DFT results

Task: estimate the r2SCAN result for Rb2CaHgF6 (space group Fm-3m, #225).
Answer: volume 18.3 Å³ per atom

Task: estimate the PBEsol result for CoNi5In2 (space group I4/mmm, #139).
Answer: magnetic moment 0.33 μB per atom

Task: estimate the LDA result for AgCdF3 (space group Pm-3m).
Answer: electron effective mass 0.36 electron masses

Q: What does r2SCAN give for TiNbSi4 (space group C2/m, #12) ((001) in-plane biaxial strain of +1.5%)?
A: The volume is 14.9 Å³ per atom.

Task: estimate the LAK result for germanium diselenide (space group I-42d, #122) ((001) plane strained biaxially by +2.4%, remaining dimensions unchanged) (remark: doubtful).
Answer: electron effective mass 0.38 electron masses

Q: What does r2SCAN give for CaAl2S4 (space group I422) (+1.6% uniaxial strain along [100])?
A: The volume is 22.1 Å³ per atom.

Task: estimate the MACE-MPA-0 (machine-learned potential) result for Li2Ba2BiSb (space group Imma, #74) ((001) in-plane biaxial strain of +1%).
Answer: volume 32.4 Å³ per atom

Q: What does PBEsol give for In5Ga3P4As4 (space group Cm) (+1.5% biaxial strain in the (010) plane)?
A: The volume is 25.1 Å³ per atom.

Task: estimate the HSE06 result for HfTi2SiO8 (space group Pmmn, #59) (fixed HfSn2SiO8 cell).
Answer: calculated smallest direct gap 3.106 eV and median energy of the optical transitions 7.860 eV

Task: estimate the r2SCAN+rVV10 result for Al3PSeS2 (space group Cm, #8).
Answer: calculated band gap 1.96 eV

Q: What does PET-MAD-S 1.6+D3(BJ) (machine-learned potential) give for K2CuAuC4 (space group P4/mmm, #123) (fixed Rb2CuAuC4 cell)?
A: The elastic constant C11 is 20.50 GPa, the elastic constant C12 is 5.48 GPa, the elastic constant C13 is -0.80 GPa, the elastic constant C33 is 349.9 GPa and the elastic constant C44 is 0.13 GPa.

Q: What does r2SCAN give for ZrTa6Nb2 (space group P-3m1, #164)?
A: The density is 13.56 g/cm³, the mean distance to the nearest neighbour is 2.835 Å, the lattice constant a is 4.705 Å, the lattice constant c is 8.701 Å and the mean distance from the Zr site to its 8 nearest neighbours is 2.931 Å.

Task: estimate the r2SCAN+rVV10 result for Ti4CuNi (space group P4/mmm) (at 4 GPa).
Answer: density of states within about 0.2 eV of the Fermi level 0.596 states/eV per atom

Task: estimate the SevenNet-0 (machine-learned potential) result for TaNi2B4 (space group Immm, #71).
Answer: volume 8.9 Å³ per atom

Q: What does r2SCAN give for YWN3 (space group C2/c, #15)?
A: The volume is 15.2 Å³ per atom.

Q: What does AM05 give for C40 tantalum disilicide (+2% [11-20] uniaxial strain, lateral dimensions fixed)?
A: The calculated band gap is 0.00 eV.
In experiments on unstrained TaSi2 (P6422), the band gap is 0 eV (a metal, no gap).

Task: estimate the PBEsol result for NiFe8Pt3 (space group P2/m, #10).
Answer: mean distance from the Ni site to its 12 nearest neighbours 2.573 Å

Q: What does PET-OMat-S (machine-learned potential) give for LaAu (space group Pnma)?
A: The shear modulus (Hill average) is 17.79 GPa, the Young's modulus (Hill average) is 48.79 GPa, the Poisson's ratio (Hill average) is 0.371, the longitudinal speed of sound in a polycrystal is 2.947 km/s, the transverse speed of sound in a polycrystal is 1.333 km/s and the elastic Debye temperature is 147.6 K.

Q: What does PBEsol give for SrCaRu2O6 (space group P4/mmm, #123) (remark: doubtful: two programs disagree under PBEsol)?
A: The extinction coefficient at 193 nm is 1.392.

Task: estimate the PET-MAD-S 1.6 (machine-learned potential) result for BeTe (space group F-43m) (-2.4% uniaxial strain along [110]).
Answer: energy relative to the unstrained cell 4.097 meV/atom and uniaxial stress, positive in tension -2.488 GPa

Q: What does r2SCAN give for TaZrTi2O8 (space group P422, #89)?
A: The density of states within about 0.4 eV of the Fermi level is 0.253 states/eV per atom, the spin polarisation near the Fermi level is 88.88 % and the largest spin moment on one atom is 0.445 μB.

Q: What does r2SCAN give for Ti3Bi2Sb (space group Cmcm) (on the lattice of Hf3Bi2Sb)?
A: The mean distance to the nearest neighbour is 2.872 Å and the mean distance from the Ti site to its 9 nearest neighbours is 3.123 Å.

Task: estimate the HSE06 result for NbPdSi (space group Pnma, #62) ((001) in-plane biaxial strain of +1%).
Answer: volume 15.1 Å³ per atom

Q: What does PBEsol give for Hf2MoWO10 (space group Pm, #6) ((001) plane strained biaxially by +1%, remaining dimensions unchanged) (remark: doubtful)?
A: The hole mass (harmonic mean over directions) is 2.590 m_e.

Q: What does r2SCAN give for TaCo (space group P4/nmm)?
A: The density is 14.12 g/cm³, the mean distance to the nearest neighbour is 2.517 Å, the lattice constant a is 3.142 Å, the lattice constant c is 5.716 Å and the mean distance from the Co site to its 14 nearest neighbours is 2.787 Å.

Q: What does PBEsol give for Ag2CdMg3Ga2S8 (space group P1, #1) (under 8 GPa pressure)?
A: The volume is 20.0 Å³ per atom.

Q: What does HSE12 give for SbOBr (space group P4/nmm) (+1.5% biaxial strain in the (001) plane)?
A: The electron effective mass is 0.35 electron masses.

Q: What does r2SCAN give for epsilon-cobalt monosilicide ((110) in-plane biaxial strain of +3%)?
A: The density is 6.606 g/cm³, the mean distance to the nearest neighbour is 2.299 Å, the shortest distance from Co to its first shell of neighbours is 2.287 Å, the longest distance from Co to its first shell of neighbours is 2.787 Å and the strain normal to the (110) plane is -2.059 %.
When unstrained CoSi (P213) is measured, the density is 6.57 g/cm³.

Task: estimate the rev-vdW-DF2 result for HfPt2Se6 (space group C2/m, #12).
Answer: hole mass (harmonic mean over directions) 0.509 m_e

Q: What does PBEsol give for α-sodium monouranate (+4.5% [100]/[010] shear strain)?
A: The static dielectric constant is 10.8.

Task: estimate the MACE-MPA-0 (machine-learned potential) result for Ta2Mn3Al (space group Cmmm) (-1.2% biaxial strain in the (001) plane).
Answer: energy relative to the unstrained cell 4.689 meV/atom and mean in-plane stress, positive in tension -4.548 GPa

Q: What does PBEsol give for ordered Hf0.75Ti0.25O2 (space group R-3m, #166) (under 8 GPa pressure)?
A: The hole mass (harmonic mean over directions) is 0.731 m_e.